DFT-r2SCAN gives SiO2 (100) (No. 33) (film thickness 10.2 Å) a calculated minimum direct energy gap of 2.909 eV. Experimentally, bulk SiO2 (P42/mnm) has an optical gap of 8.75 eV (single crystal, 290 K, optical absorption threshold).
DFT (LDA) gives a sheet of AuBr (P42/ncm) (3 layers) a calculated minimum direct energy gap of 1.493 eV.
DFT (LDA) predicts that Ga3PBi2 (100) (No. 44) (film thickness 8.5 Å) has a calculated minimum direct energy gap of 0.726 eV.
PBE+D3(BJ) gives ZnHgCdTe3 (11-20) (No. 156) (film thickness 9.0 Å) a calculated minimum direct energy gap of 1.200 eV.
DFT-PBE predicts that NbTaO5 (010) (No. 8) (film thickness 3.9 Å) has a calculated minimum direct energy gap of 2.848 eV.
DFT-PBE predicts that LiPN2 (110) (No. 122) (film thickness 4.8 Å) has a calculated minimum direct energy gap of 2.834 eV.
WC gives CoLiO2 (No. 186) a calculated minimum direct energy gap of 0.870 eV.
DFT (LDA) gives a sheet of MoWSSe3 (No. 8) (layer number N = 1) a calculated minimum direct energy gap of 1.531 eV.
DFT (LDA) predicts that a sheet of rhombohedral WS2 (layer number N = 1) has a calculated minimum direct energy gap of 1.903 eV. As measured, bulk WS2 (3R, R3m) has a smallest direct gap of 2.06 eV (77 K, A exciton transition energy, exciton binding not added).
DFT (LDA) predicts that a sheet of InGaS2 (R3m) (1 layer) has a calculated minimum direct energy gap of 1.898 eV.
PW91 gives orthorhombic InAgS2 (100) (film thickness 10.5 Å) a calculated minimum direct energy gap of 0.936 eV. As measured, bulk InAgS2 (Pna21) has a band gap of 1.98 eV (300 K, polarized electroreflectance).
PBE0@PBE predicts that Cd2CaC3N6 (010) (No. 12) (film thickness 16.0 Å) has a calculated minimum direct energy gap of 4.482 eV.
HSE06@PBE gives the (110) surface of zinc-blende GaAs (F-43m) (8.0 Å film) a calculated minimum direct energy gap of 1.958 eV. In the lab, bulk GaAs (cubic, F-43m) shows a band gap of 1.42 eV (direct).
DFT-r2SCAN gives a (110) film of GaSb (around 9 angstroms thick, outermost antimony swapped out for arsenic) a calculated minimum direct energy gap of 1.011 eV.
HSE03 predicts that SnGe2SSe2 (11-20) (No. 156) (film thickness 7.9 Å) has a calculated minimum direct energy gap of 1.217 eV.
DFT-HSE06 gives ordered PbSe0.5Te0.5 (No. 166) a calculated minimum direct energy gap of 0.878 eV. Experiment gives PbSe0.5Te0.5 (alloy, Fm-3m) a band gap of 0.3 eV (300 K, optical gap).
DFT-PBEsol predicts that GeCSi6 (010) (No. 8) (film thickness 3.7 Å) has a calculated minimum direct energy gap of 0.791 eV.
PW91 predicts that ordered Si0.5Ge0.5O2 (100) (No. 65) (film thickness 6.1 Å) has a calculated minimum direct energy gap of 3.067 eV.
MS2 gives A-type Y2O3 a calculated minimum direct energy gap of 4.757 eV. In experiments on Y2O3 (Ia-3), the band gap is 5.6 eV (approximate value).
DFT (LDA) predicts that the (110) surface of half-Heusler ScAuSn (F-43m) (4.6 Å film) has a calculated minimum direct energy gap of 0.503 eV.
r2SCAN+D3(BJ) gives In3P2Sb (No. 44) a calculated minimum direct energy gap of 0.430 eV.
DFT-PBEsol predicts that GaInS3 (No. 8) has a calculated minimum direct energy gap of 0.941 eV. Experimentally, GaInS3 (P61) has a band gap of 2.73 eV (imaging spectroscopic ellipsometry).
DFT-PBE predicts that a (110) film of InSb (slab thickness of about 12 Å) has a calculated minimum direct energy gap of 0.508 eV.
HSE06@PBE predicts that AlInPAs (No. 160) has a calculated minimum direct energy gap of 1.271 eV.